DFT results

DFT (LDA) predicts that ordered Al$_{0.5}$Ga$_{0.5}$Sb (space group P3m1) (remark: without LO-TO splitting) has a highest-frequency Γ mode without LO–TO splitting of 325 cm⁻¹.
DFT (LDA) predicts that B1 ZrN (-1.5% biaxial strain in the (001) plane) (remark: without LO-TO splitting) has a highest-frequency Γ mode without LO–TO splitting of 559 cm⁻¹.
DFT (PBE) predicts that β-Sn$_{3}$N$_{4}$ (remark: without LO-TO splitting) has a highest-frequency Γ mode without LO–TO splitting of 732 cm⁻¹.
DFT (PBEsol) predicts that GaSb (remark: without LO-TO splitting) has a highest-frequency Γ mode without LO–TO splitting of 222 cm⁻¹. As measured, it has a highest zone-centre phonon of 226 cm⁻¹ (by Raman scattering, on a bulk sample).
MACE-MPA-0 (machine-learned potential) gives Pb$_{5}$C$_{4}$Ge (space group R3m) (remark: without LO-TO splitting) a highest-frequency Γ mode without LO–TO splitting of 432 cm⁻¹.
DFT (PBE) predicts that AuGaSSe (space group I2$_{1}$2$_{1}$2$_{1}$) (remark: without LO-TO splitting) has a highest-frequency Γ mode without LO–TO splitting of 316 cm⁻¹.
PBE+D3(BJ) gives ordered Hf$_{0.5}$Zr$_{0.5}$Cl$_{4}$ (space group P2) (remark: without LO-TO splitting) a highest-frequency Γ mode without LO–TO splitting of 392 cm⁻¹.
MACE-MPA-0 (machine-learned potential) gives BaSnHfZrO$_{6}$ (space group I-4) (remark: without LO-TO splitting) a highest-frequency Γ mode without LO–TO splitting of 747 cm⁻¹.
rigid-ion Morse (force field) gives wurtzite MgO (space group P6$_{3}$mc) (+3.38% shear strain between [1-100] and [11-20]) (remark: without LO-TO splitting) a highest-frequency Γ mode without LO–TO splitting of 611 cm⁻¹. In experiments on unstrained MgO (rocksalt, Fm-3m), the highest zone-centre phonon is 396 cm⁻¹ (single crystal, 300 K, infrared spectroscopic ellipsometry).
DFT (PBEsol) predicts that ordered Ge$_{0.125}$Si$_{0.875}$ (space group P-43m) (remark: without LO-TO splitting) has a highest-frequency Γ mode without LO–TO splitting of 506 cm⁻¹.
DFT (PBEsol) gives AlSb (space group Pa-3) (remark: without LO-TO splitting) a highest-frequency Γ mode without LO–TO splitting of 297 cm⁻¹. Measurements on AlSb (F-43m) find a highest zone-centre phonon of 319 cm⁻¹ (infrared reststrahlen reflectivity).
DFT (PBEsol) predicts that ordered Sn$_{0.5}$Si$_{0.5}$Pb$_{4}$ (space group Cm) (remark: without LO-TO splitting) has a highest-frequency Γ mode without LO–TO splitting of 263 cm⁻¹.
MACE-MPA-0 (machine-learned potential) gives ordered GeSe$_{0.5}$Te$_{0.5}$ (space group P4/mmm) (remark: without LO-TO splitting) a highest-frequency Γ mode without LO–TO splitting of 101 cm⁻¹.
DFT (PBEsol) predicts that ZrNbN$_{2}$ (space group P-6m2) (+0.5% biaxial strain in the (0001) plane) (remark: without LO-TO splitting) has a highest-frequency Γ mode without LO–TO splitting of 647 cm⁻¹.
GFN1-xTB (tight binding) gives ordered AlP$_{0.5}$As$_{0.5}$ (space group R3m) (+1.5% uniaxial strain along [11-20]) (remark: without LO-TO splitting) a highest-frequency Γ mode without LO–TO splitting of 391 cm⁻¹.
PBEsol+D3(BJ) gives AgCuCl$_{2}$ (space group P3m1) (at 6 GPa) (remark: doubtful: it relaxed to a cell whose proportions differ from the given one's by over 8%; without LO-TO splitting) a highest-frequency Γ mode without LO–TO splitting of 381 cm⁻¹.
PET-OMat-S (machine-learned potential) predicts that Ga$_{5}$AlSbAs$_{5}$ (space group Pm) (remark: without LO-TO splitting) has a highest-frequency Γ mode without LO–TO splitting of 347 cm⁻¹.
MACE-MPA-0 (machine-learned potential) predicts that Sc$_{3}$GaAlN$_{5}$ (space group Cm) (remark: without LO-TO splitting) has a highest-frequency Γ mode without LO–TO splitting of 610 cm⁻¹.
DFT (PBEsol) predicts that ScCu$_{2}$GaO$_{4}$ (space group P-3m1) (at 6 GPa) (remark: without LO-TO splitting) has a highest-frequency Γ mode without LO–TO splitting of 776 cm⁻¹.
MACE-MPA-0 (machine-learned potential) predicts that ordered Sn$_{1.5}$Ge$_{0.5}$C (space group P3m1) (remark: without LO-TO splitting) has a highest-frequency Γ mode without LO–TO splitting of 527 cm⁻¹.
DFT (PBE) gives RbTaO$_{3}$ (space group Amm2) (on the lattice of KTaO3) (remark: without LO-TO splitting) a highest-frequency Γ mode without LO–TO splitting of 507 cm⁻¹.
DFT (PBE) predicts that a 2D form of ordered SnS$_{0.5}$Se$_{0.5}$ (remark: without LO-TO splitting) has a highest-frequency Γ mode without LO–TO splitting of 265 cm⁻¹.
DFT (PBEsol) predicts that LiPtIn$_{2}$ (space group Fm-3m) (remark: without LO-TO splitting) has a highest-frequency Γ mode without LO–TO splitting of 306 cm⁻¹.
DFT (PBEsol) gives orthorhombic MgSiN2 (space group Pna21) (remark: without LO-TO splitting) a highest-frequency Γ mode without LO–TO splitting of 946 cm⁻¹. Measurements on it find a highest zone-centre phonon of 1026 cm⁻¹ (wurtzite-derived orthorhombic, powder, Raman).